First-principles data

[HSE06+D3] GaS (gallium sulfide) [R-3m, no. 166], Al(Ga) defect, 12.5% Al: calculated max. energy gap near EF = 2.553 eV, calculated E_LUMO − E_HOMO = 2.553 eV [experiment: GaS (3-layer polytype, R-3m): band gap 2.55 eV (film, room-temperature photoluminescence)]
[HSE06] MgPSe3, Te(Se) defect in a sheet, 1 in 24: calculated max. energy gap near EF = 2.915 eV, calculated E_LUMO − E_HOMO = 2.915 eV
[SG4] SrSnO3 [Imma]: calculated max. energy gap near EF = 1.864 eV, calculated E_LUMO − E_HOMO = 1.864 eV [experiment: SrSnO3 (Pnma): band gap 4.16 eV]
[HSE06] murdochite-type Mg6MnO8, neutral V(O) defect (6-fold site), 30-atom cell: calculated max. energy gap near EF = 2.560 eV, calculated E_LUMO − E_HOMO = 0.714 eV, net μ_spin per cell = 6 Bohr magnetons, maximum local spin moment = 2.750 Bohr magnetons
[HSE06+D3(BJ)] Hf2ZrSn2Se10 (hafnium zirconium tin selenide) [P-1, no. 2], S(Se) defect (next to 1 Hf and 2 Sn), 1 in 20: calculated max. energy gap near EF = 0.561 eV, calculated E_LUMO − E_HOMO = 0.561 eV
[HISS+SOC] W2S3Se [Imm2, no. 44], neutral V(S) defect (site 1 of 3), 24-atom cell: calculated max. energy gap near EF = 0.646 eV, calculated E_LUMO − E_HOMO = 0.646 eV
[RS-DDH] Zr2FePtSb2 (zirconium iron platinum antimonide) [I-42d, no. 122], Ru(Fe) defect, 1 in 4: calculated max. energy gap near EF = 1.330 eV, calculated E_LUMO − E_HOMO = 1.330 eV
[PBEsol] Y6RuI10 [P-1], neutral Ar interstitial, 34-atom cell: calculated max. energy gap near EF = 1.303 eV, calculated E_LUMO − E_HOMO = 0.061 eV
[HSE06] CaNi2P2O8 [R-3], Na substituting for Ca, 1 in 4: calculated max. energy gap near EF = 5.305 eV, calculated E_LUMO − E_HOMO = 0.000 eV, net μ_spin per cell = 1 Bohr magnetons, maximum local spin moment = 1.775 Bohr magnetons
[GW (G0W0 from r2SCAN)] beta-Li3PO4 [Pmn21], Br substituting for O (site 3 of 3), 1 in 16 (remark: doubtful): calculated max. energy gap near EF = 3.577 eV [experiment: undoped Li3PO4 (γ, Pnma): band gap 8.0 eV (single crystal)]
[HSE06] α-As2Te3 [C2/m], Ga substituting for As (6-fold site), 1 in 12: calculated max. energy gap near EF = 0.555 eV, calculated E_LUMO − E_HOMO = 0.555 eV [experiment: undoped As2Te3 (C2/m): band gap 1.0 eV (298 K)]
[HSE12] BaOsF6 (barium osmium fluoride) [R-3m, no. 166], Pb(Ba) defect, 1 in 4 (remark: doubtful): calculated max. energy gap near EF = 2.821 eV
[HSE06] KMg2Cd2As3 (potassium magnesium cadmium arsenide) [R-3m, no. 166], neutral V(As) defect (4-fold site), 32-atom cell: calculated max. energy gap near EF = 0.356 eV, calculated E_LUMO − E_HOMO = 0.000 eV
[HSE12s] CaAl2O4 (calcium aluminum oxide) [P2_1/m, no. 11], Bi(Ca) defect, 1 in 4: calculated max. energy gap near EF = 2.840 eV, calculated E_LUMO − E_HOMO = 1.888 eV, net μ_spin per cell = 1 Bohr magnetons, maximum local spin moment = 0.406 Bohr magnetons
[HSE06] KAuSe2 (potassium gold selenide) [P4/mbm, no. 127], neutral V(K) defect, 32-atom cell: calculated max. energy gap near EF = 1.591 eV, calculated E_LUMO − E_HOMO = 0.000 eV
[PBE0+SOC] Pb3CdSn2S6 (lead cadmium tin sulfide) [P-1, no. 2], neutral Sn(Pb) defect (site 1 of 2), 36-atom cell (remark: doubtful: the k-points may have missed a band edge, or a crossing of bands): calculated max. energy gap near EF = 1.134 eV, calculated E_LUMO − E_HOMO = 1.134 eV